Simulation summary

We ran PET-OMat-S (machine-learned potential) on Li6AgZn (R-3m) and found that its C44 is 6.94 GPa. We ran MACE-MPA-0+D3(BJ) (machine-learned potential) on InAlO3 (R3c) and found that its C44 is 91.21 GPa. We ran PET-OMAD-S (machine-learned potential) on GeSi2C2Sn (I-4m2) and found that its C44 is 94.05 GPa, its Voigt-Reuss-Hill Poisson ratio ν_VRH is 0.262, its estimated Vickers hardness (empirical correlation) is 10.69 GPa, its isotropic aggregate V_P is 6.675 km/s, its polycrystalline shear wave velocity is 3.791 km/s and its θ_D from the mean sound velocity is 506.0 K. We ran MACE-MPA-0 (machine-learned potential) on Zr2OsCu (P4/mmm) and found that its C44 is 57.17 GPa, its Voigt-Reuss-Hill Poisson ratio ν_VRH is 0.348, its isotropic aggregate V_P is 4.691 km/s, its polycrystalline shear wave velocity is 2.265 km/s and its θ_D from the mean sound velocity is 290.7 K. We ran DFT (PBE) on anatase-type zirconium dioxide and found that its C44 is 21.96 GPa, its Voigt-Reuss-Hill Poisson ratio ν_VRH is 0.393, its isotropic aggregate V_P is 6.943 km/s, its polycrystalline shear wave velocity is 2.917 km/s and its θ_D from the mean sound velocity is 402.1 K. When ZrO2 (phase not stated) is measured, the Poisson's ratio is 0.3 (ceramic), the longitudinal speed of sound is 7020 m/s (ceramic, sample density 5.70 g/cm3) and the transverse speed of sound is 3660 m/s (ceramic, sample density 5.70 g/cm3). When AgCu3O2 (R-3m) is calculated with DFT (PBE) (remark: doubtful), the C44 is 5.65 GPa, the Voigt-Reuss-Hill Poisson ratio ν_VRH is 0.435, the isotropic aggregate V_P is 3.643 km/s, the polycrystalline shear wave velocity is 1.235 km/s and the θ_D from the mean sound velocity is 170.8 K. When iron palladium (R-3m) is calculated with MEAM (force field), the C44 is 30.84 GPa, the Voigt-Reuss-Hill Poisson ratio ν_VRH is 0.372, the isotropic aggregate V_P is 4.862 km/s, the polycrystalline shear wave velocity is 2.198 km/s and the θ_D from the mean sound velocity is 308.5 K. We ran PET-OMAD-S+D3(BJ) (machine-learned potential) on InSbSeTe2 (R3m) and found that its C44 is 17.66 GPa and its Voigt-Reuss-Hill Poisson ratio ν_VRH is 0.350. When ilmenite-type LN (R-3) is calculated with DFT (r2SCAN), the C44 is 21.87 GPa, the Voigt-Reuss-Hill Poisson ratio ν_VRH is 0.304, the isotropic aggregate V_P is 5.734 km/s, the polycrystalline shear wave velocity is 3.042 km/s and the θ_D from the mean sound velocity is 453.3 K. As measured, LiNbO3 (R3c) has a longitudinal speed of sound of 6.57 km/s (acoustic velocity for backward Brillouin scattering), a transverse speed of sound of 3.57 km/s and a Debye temperature of 571 K (single crystal, from elastic constants, niobium-rich crystal, from measured elastic constants). As measured, LiNbO3 (trigonal, R3c) has a Poisson's ratio of 0.261 (single crystal, 298 K, Hill average of single-crystal constants, adiabatic, ultrasonic pulse). We ran DFT (PBE) on CdHgSSe (P3m1) (remark: doubtful) and found that its C44 is 12.49 GPa, its Voigt-Reuss-Hill Poisson ratio ν_VRH is 0.363, its isotropic aggregate V_P is 3.258 km/s, its polycrystalline shear wave velocity is 1.513 km/s and its θ_D from the mean sound velocity is 166.4 K. We ran PET-OMat-S (machine-learned potential) on TiNbCN (P-6m2) and found that its C44 is 128.1 GPa and its Voigt-Reuss-Hill Poisson ratio ν_VRH is 0.354. As measured, TiNbCN (alloy, Fm-3m) has a Poisson's ratio of 0.22 (sound velocity). We ran PET-OMat-S (machine-learned potential) on FePtSi4 (R-3m) and found that its C44 is 55.94 GPa, its Voigt-Reuss-Hill Poisson ratio ν_VRH is 0.363, its isotropic aggregate V_P is 5.554 km/s, its polycrystalline shear wave velocity is 2.573 km/s and its θ_D from the mean sound velocity is 354.0 K. When ordered In0.5Ga0.5Se (P-3m1) is calculated with MACE-MPA-0+D3(BJ) (machine-learned potential), the C44 is 11.38 GPa and the Voigt-Reuss-Hill Poisson ratio ν_VRH is 0.270. When TiGeCSi (P3m1) is calculated with MACE-MPA-0 (machine-learned potential) (remark: doubtful: it relaxed to a cell whose proportions differ from the given one's by over 8%), the C44 is 29.97 GPa, the Voigt-Reuss-Hill Poisson ratio ν_VRH is 0.373, the isotropic aggregate V_P is 5.897 km/s, the polycrystalline shear wave velocity is 2.654 km/s and the θ_D from the mean sound velocity is 353.8 K. When TaSi3C4 (P3m1) is calculated with PET-OMat-S (machine-learned potential), the C44 is 72.69 GPa, the Voigt-Reuss-Hill Poisson ratio ν_VRH is 0.258, the isotropic aggregate V_P is 7.873 km/s, the polycrystalline shear wave velocity is 4.499 km/s and the θ_D from the mean sound velocity is 660.7 K. We ran PET-OMat-S+D3(BJ) (machine-learned potential) on InGaSeTe (R3m) and found that its C44 is 11.76 GPa and its Voigt-Reuss-Hill Poisson ratio ν_VRH is 0.248.